First-principles data

When Sn2ZnZr in P4/mmm (at 1.5 GPa) is calculated with HSE06, the volume is 21 Å³/atom.
We ran rVV10 on GeBiTe3 in R-3 and found that its elastic constant C44 is 14.57 GPa and its Poisson's ratio (Hill average) is 0.280.
When cubic antiperovskite AuRb3O is calculated with PBEsol, the lowest optical phonon at the zone centre (negative if imaginary) is 26.16 cm⁻¹.
We ran r²SCAN on AgAlS2 in P-4m2 (on the lattice of AgAlSe2) and found that its calculated smallest direct gap is 1.591 eV. In the lab, unstrained AgAlS2 (I-42d) shows a band gap of 3.13 eV (single crystal, room-temperature gap).